B4P3Sb (P3m1), +1% uniaxial strain along [1-100] / HSE12s / theoretical direct gap Eg,dir: 1.772 eV / energy difference ΔE with respect to the unstrained lattice: 1.434 meV atom⁻¹ / tension-positive uniaxial stress: 3.512 GPa
InGa2N2As (P3m1), +3.6% biaxial strain in the (10-10) plane, other dimensions held / DFT-PBEsol (remark: without LO-TO splitting) / maximum zone-center phonon frequency (no LO-TO splitting): 572 1/cm
Ba3RaPd2O6 (C2) / DFT-r2SCAN (remark: doubtful: the cell and its end members may not have kept one structure) / mixing energy relative to Ra2PdO3 and Ba2PdO3 in the Immm structure: 2.903 meV atom⁻¹
Heusler VCo2Al / LDA (VWN) / magnetic moment: 0.5 Bohr magnetons per atom; vs experimental value: saturation moment per atom 0.4875 μB
ZrPt3S8 (P-3m1) / HSE06+D3(BJ) (remark: without LO-TO splitting) / maximum zone-center phonon frequency (no LO-TO splitting): 364 1/cm
SrZn2F6 (C2/m), +1.2% biaxial strain in the (001) plane / DD-r²SCANH / theoretical band gap: 10.6 eV
LaCuS2 (P3m1), at 3 GPa / PET-OMAD-S (machine-learned potential) / volume per atom: 21 Å³/atom; vs experimental value: LaCuS2 (P21/c) at ambient pressure: volume 20.70 Å³/atom (diffraction)
Ta4Rh3Au5 (Cm) / DFT (LDA) / volume per atom: 16 Å³/atom
Mg2HgZnS4 (P3m1) / rMGGAC / theoretical direct gap Eg,dir: 2.175 eV
Cu2CdSiSe4 (Pmn2_1), +4.5% shear strain between [100] and [001] / DFT-HSE06 / theoretical direct gap Eg,dir: 1.555 eV / energy difference ΔE with respect to the unstrained lattice: 3.238 meV atom⁻¹ / σ_shear: 1.008 GPa
Si2Se3S (P2_1) / r²SCAN+D3(BJ) / volume per atom: 26 Å³/atom
AlTaO4 (F-43m), on the lattice of AlVO4 / GW (G0W0@HSE06) / theoretical direct gap Eg,dir: 8.007 eV